Computed values

Ni3Fe (I4/mmm) by LDA -> mean density of states in a window of roughly ±0.4 eV centred on E_F 1.043 states/eV per atom, spin polarization near the Fermi level -53.43 %, largest local spin magnetic moment μ_spin 2.806 μ_B [measured: Ni3Fe (Pm-3m): ordered moment = 2.75 μB (for Fe, neutron diffraction)]
rhombohedral In3Pt2Mg (R3m, #160) by r²SCAN -> mean density of states in a window of roughly ±0.4 eV centred on E_F 0.359 states/eV per atom
SrZn2As2 (P-3m1) by PW91 -> average volume per atom 23 Å³ per atom
monoclinic Al2Ga2GeO8 (C2/m, #12) by SevenNet-l3i5 (machine-learned potential) -> incompressibility 158 GPa
monoclinic In8Te2Se5S (Pm, #6) by PBEsol+D3(BJ) (remark: doubtful: the gap is so narrow that the bands may be inverted) -> m_e* 0.05 mₑ
α-quartz GeO2 (P3221), (0001) surface, 9.5 Å film by optB88-vdW -> electron affinity (EA) 5.1 eV
monoclinic Ag2Ni5 (C2/m, #12), (100) surface plane, 15.3 Å thick by GGA-PBE -> mean nearest-neighbor separation 2.470 Å, distance between the top and bottom atomic planes of the slab 14.17 Å, minimum interatomic distance 2.342 Å
cubic ZrSb (P2_13, #198) by PET-MAD-S 1.6 (machine-learned potential) -> formation energy from the elements -0.8 eV per atom
Al2NP (R3m), (11-20) surface, 6.9 Å film by r²SCAN -> ionization potential 5.5 eV
Sc2SeTe2, isolated sheet by HSE (remark: doubtful) -> ionization potential 5.7 eV
tetragonal NiRuSi4 (P4/mmm, #123), manganese atom occupying a ruthenium lattice site, substitution level 1/4 by GGA-PBE -> a-axis length 3.888 Å, unit-cell parameter c 5.592 Å, ⟨d_NN⟩ (dopant site, 8-fold coordination) 2.381 Å, change in cell volume per atom -1.325 %
trigonal TaWS3Se (P3m1, #156), neutral sulfur antisite on the tantalum site (next to 6 S), relative to the pure elements, supercell of 36 atoms by r²SCAN+D3(BJ) -> E_f 5.9 eV
arsenic selenide, neutral arsenic vacancy defect (3-fold site) in a sheet, Se-rich limit, 30-atom supercell by r²SCAN (remark: doubtful: it includes the strain energy of another functional's geometry) -> E_f 1.3 eV
CrVBr5Cl, isolated sheet by GGA-PBEsol -> largest local spin magnetic moment μ_spin 2.913 μ_B
boron nitride, neutral nitrogen vacancy defect in a sheet, biaxial strain ε_∥ = +1.6%, cell size 32 atoms by PBE0@PBE -> electron affinity (EA) 1.7 eV
Sr2HfZrS2O4 (I4/m) by MACE-MPA-0 (machine-learned potential) -> average volume per atom 17 Å³ per atom